First-principles data

[GGA-PBEsol] hexagonal iron(II) telluride, (11-20) surface plane, 6.0 Å film: WF = 4.53 eV; vs observed: FeTe (P4/nmm): work function = 4.43 eV (film, 10 layers, (001) face, UPS)
[PBE+D3(BJ)] GaInS2 (P63mc), two-dimensional structure, 2 layers: theoretical E_gap = 1.45 eV
[GGA-PBE] TiHfC (R3m), P at the C position, under +0.5% of biaxial strain in the (0001) plane, 14.3% P: electronic density of states near the Fermi level (within about 0.4 eV) = 0.629 states/eV per atom
[GGA-PBE] Al4RhIr (I4/mmm): unit-cell edge length a = 6.057 Å, unit-cell edge length c = 5.627 Å